First-principles data

According to GW (G0W0@r2SCAN), Li$_2$SiF$_6$ (lithium silicofluoride) [P321] has a calculated smallest direct gap of 13.47 eV. According to GGA-PBEsol, In$_6$GaP$_7$ [R3] has a calculated smallest direct gap of 0.700 eV. At the HSE level, 4H-germanium (+2% uniaxial strain along [0001]) shows a calculated smallest direct gap of 0.369 eV. At the PBE0 level, CaAu$_2$GeS$_2$Se$_2$ [C2] (+2.4% biaxial strain in the (100) plane) shows a calculated smallest direct gap of 2.660 eV. At the HSE level, scheelite-type CaMoO4 [I41/a] (+4.5% shear strain between [110] and [001]) shows a calculated smallest direct gap of 5.043 eV, an E$_{strained}$ − E$_{unstrained}$ of 2.834 meV/atom and a shear stress τ of 1.527 GPa. Measurements on unstrained CaMoO4 (I41/a) find a band gap of 4.76 eV (single crystal, optical absorption edge). According to GLLB-SC, Cu$_2$SiSe$_3$ [Cc] has a calculated smallest direct gap of 1.424 eV. According to HSE, C40 moly disilicide (-1.5% uniaxial strain along [0001]) has a calculated smallest direct gap of 1.057 eV, an E$_{strained}$ − E$_{unstrained}$ of 3.832 meV/atom and a σ$_{uniaxial}$ (tensile > 0) of -6.247 GPa. According to GGA-PBEsol, Al$_8$N$_2$AsP$_3$Sb$_2$ [C2] has a calculated smallest direct gap of 0.758 eV. According to HSE, Co$_4$AsP$_3$S$_4$ [Cm] (remark: doubtful) has a calculated smallest direct gap of 1.119 eV. At the PBEsol+U level, BaTiPb$_2$O$_6$ [F$\bar{4}$3m] shows a calculated smallest direct gap of 1.592 eV. At the WC level, Hf3ZrO8 [P-4m2] (-3% biaxial strain in the (110) plane, other dimensions held) shows a calculated smallest direct gap of 4.288 eV. According to r²SCAN, Ca$_2$BiNbO$_6$ [C2/m] (-1% uniaxial strain along [010]) has a calculated smallest direct gap of 2.409 eV. According to MS2, YAlPAs [Cm] (on the lattice of SbAlPAs) has a calculated smallest direct gap of 0.531 eV. According to B3PW91, high-temperature hexagonal barium aluminum oxide (+2.4% uniaxial strain along [0001]) has a calculated smallest direct gap of 6.119 eV. In experiments on BaAl2O4 (P63), the optical gap is 6.5 eV (roughly, at 10 K, by ultraviolet excitation spectroscopy, on a powder). According to r²SCAN, As$_6$WO$_{12}$ [R$\bar{3}$] has a calculated smallest direct gap of 2.804 eV. According to DD-r2SCANH, COSe [R3m] (+1.5% biaxial strain in the (10-10) plane) has a calculated smallest direct gap of 7.672 eV. At the HSE06+D3(BJ) level, SbPOCl8 [Pnma] (at 1 GPa) shows a calculated smallest direct gap of 3.375 eV. At the GLLB-SC level, CdSc$_2$SnO$_6$ [R3] (+1% uniaxial strain along [0001]) shows a calculated smallest direct gap of 4.935 eV. At the DD-r2SCANH level, Al5As3Se3 [Pmm2] shows a calculated smallest direct gap of 2.369 eV. At the LDA level, C$_{12}$O$_{12}$Ru$_4$S$_4$ [I$\bar{4}$3m] shows a calculated smallest direct gap of 2.396 eV. At the HSEsol level, AgGaS$_2$ (AGS) [R3m] shows a calculated smallest direct gap of 1.764 eV, a harmonic mean of the directional hole effective masses of 0.564 mₑ and a median optical excitation energy of 5.827 eV. As measured, AgGaS2 (I-42d) has a band gap of 2.7 eV (300 K, thermal gap). According to HSE06+D3(BJ), Cu4HfZrSe6 [Pm] has a calculated smallest direct gap of 1.143 eV. At the HSE level, Pb$_4$CdS$_2$Te$_3$ [Cm] (at 2 GPa) shows a calculated smallest direct gap of 1.112 eV. According to GW (G0W0@PBE), PdSBr [C2/m] has a calculated smallest direct gap of 1.647 eV.